Computed values

## ordered NiSi0.125Ge0.875 (Pm), biaxial ε∥ = +0.8%, (001) plane
SevenNet-0 (machine-learned potential) results
strain energy: 0.612 meV/atom
average in-plane stress (tensile positive): 0.938 GPa

## hexagonal-diamond germanium
PBE results
a-axis length: 4.058 Å
lattice parameter c: 6.686 Å
calculated density: 5.059 g/cm3
⟨dNN⟩: 2.489 Å
measured: Ge (P63/mmc): a = 3.986, c = 6.577 Å (nanostructure, synchrotron X-ray diffraction); Ge (cubic, Fd-3m): density 5.323 g/cm³ (298 K)

## tetragonal WO3 (P4/ncc)
HSE06@PBE results
calculated minimum direct band gap: 2.197 eV
measured: WO3 (P21/c): smallest direct gap 3.5 eV (direct optical gap, photoelectrochemical)

## NaBiTi2O6 (R3), +0.8% uniaxial strain along [0001]
GLLB-SC results
calculated minimum direct band gap: 4.716 eV
measured: unstrained Bi0.5Na0.5TiO3 (rhombohedral perovskite, R3c): band gap 3.07 eV (powder, UV-vis absorption)

## Li6CS (P-6m2), biaxial ε∥ = +3%, (0001) plane
MACE-MPA-0 (machine-learned potential) results
mean atomic volume: 12.7 Å^3/atom

## ordered PbS0.5Se0.5 (P3m1)
PET-OMat-S (machine-learned potential) results
c11: 48.31 GPa
c12: 50.59 GPa
c13: 9.07 GPa
c33: 49.31 GPa
c44: 10.69 GPa

## Cr2MoO9 (P-3m1)
AM05 results
electronic density of states near the Fermi level (within about 0.4 eV): 0.479 states/eV per atom

## BaAgFeF6 (P-31c)
PBE+U results
E_f: -2.88 eV/atom

## SbAl2PAs2 (Cm)
PBEsol results
minimum optical phonon frequency ω_min at the Γ point (imaginary modes negative): 65.54 cm-1

## B1 scandium mononitride
PBE results
electronic density of states near the Fermi level (within about 0.2 eV): 0.022 states/eV per atom
Hill shear modulus: 155.0 GPa
VRH-averaged elastic modulus E: 369.3 GPa
c11: 383.3 GPa
c12: 107.3 GPa
c44: 167.6 GPa

## Sc2In3AlN6 (Pm), uniaxial strain ∥ [100]: +1%
PBEsol results
electron band mass: 0.36 m_e

## Ti2Nb3VN6 (Cm)
r²SCAN results
remark: doubtful: it includes the strain energy of another functional's geometry
E_f: -1.37 eV/atom

## Si3Ge3N8 (R3), +3% uniaxial strain along [0001]
PBE+D3(BJ) results
strain energy: 11.38 meV/atom
uniaxial stress (tension positive): 11.36 GPa

## Al3NiN (Pm-3m)
PBEsol results
remark: doubtful
electronic density of states near the Fermi level (within about 0.2 eV): 0.263 states/eV per atom

## orthorhombic silicon diselenide (Ibam), biaxial ε∥ = -1.5%, (100) plane
HSE06@PBE results
calculated minimum direct band gap: 2.763 eV

## ordered In0.5Ga0.5Sb (P3m1)
PBEsol results
mean atomic volume: 31.4 Å^3/atom

## LaRh2As2 (P4/nmm), biaxial ε∥ = +0.75%, (001) plane
PW91 results
calculated Eg: 0.00 eV
measured: unstrained LaRh2As2 (tetragonal CaBe2Ge2-type, P4/nmm): band gap 0 eV (metallic, no gap)

## ordered Cd0.5Hg0.5Se (P-4m2), biaxial ε∥ = -1%, (001) plane
r²SCAN results
remark: doubtful: the gap is so narrow that the bands may be crossed or inverted
calculated Eg: 0.12 eV

## NiAs-type platinum monobismuthide
PBEsol results
calculated density: 14.84 g/cm3
⟨dNN⟩: 2.805 Å
a-axis length: 4.366 Å
lattice parameter c: 5.480 Å
average distance from the Bi site to its 6 nearest neighbors: 2.869 Å
measured: a = 4.31, c = 5.49 Å (NiAs type)

## WSnS2Se2 (P3m1)
PET-MAD-S 1.6 (machine-learned potential) results
remark: doubtful: it includes the strain energy of another functional's geometry
E_f: -0.37 eV/atom

## Li2HfO3 (C2/m)
MACE-MPA-0 (machine-learned potential) results
energy relative to the ordered C2/c structure: 25.99 meV/atom

## YScGa2O6 (P2_1/c), biaxial ε∥ = -3%, (001) plane
HSE06 results
calculated minimum direct band gap: 4.214 eV

## ordered In0.4Ga0.4Al0.2Sb (R3m), biaxial ε∥ = +1.5%, (0001) plane
PBE results
a-axis length: 4.587 Å
lattice parameter c: 54.90 Å
calculated density: 5.004 g/cm3
⟨dNN⟩: 2.749 Å
shortest Ga–neighbor distance in the first coordination shell: 2.694 Å
maximum distance from Ga to its first-shell neighbors: 2.771 Å

## BaTi3O6 (P4/mmm)
r²SCAN results
electronic density of states near the Fermi level (within about 0.2 eV): 0.268 states/eV per atom
DOS spin polarization near EF: 56.80 %
maximum local spin moment: 1.646 Bohr magnetons

## TiTaAlC (P-3m1), P-3m1 ordering, 17% unlike pairs
r²SCAN results
remark: doubtful: it includes the strain energy of another functional's geometry
E_f: -0.74 eV/atom

## ordered Sn0.5Si0.5O2 (Cc), uniaxial strain ∥ [100]: -1%
SevenNet-0 (machine-learned potential) results
mean atomic volume: 22.0 Å^3/atom

## CaSnO2Se (Amm2)
CHGNet 0.3.0 (machine-learned potential) results
remark: without LO-TO splitting
highest phonon wavenumber at q = 0 (without LO–TO splitting): 555 cm-1

## RhFeCoSi (F-43m)
MACE-MPA-0 (machine-learned potential) results
minimum optical phonon frequency ω_min at the Γ point (imaginary modes negative): 189.0 cm-1

## Fe2GeS2Se (Pc), -1.6% uniaxial strain along [001]
GLLB-SC results
remark: doubtful
electron band mass: 1.02 m_e

## NaMgAs (P4/nmm), -1.5% uniaxial strain along [100]
r²SCAN results
calculated Eg: 1.67 eV

## Sn3ZnS2Se2 (I4/mmm)
PET-MAD-S 1.6 (machine-learned potential) results
remark: without LO-TO splitting
highest phonon wavenumber at q = 0 (without LO–TO splitting): 157 cm-1

## NaAlTe2 (Amm2)
PBE+D3(BJ) results
mean atomic volume: 27.6 Å^3/atom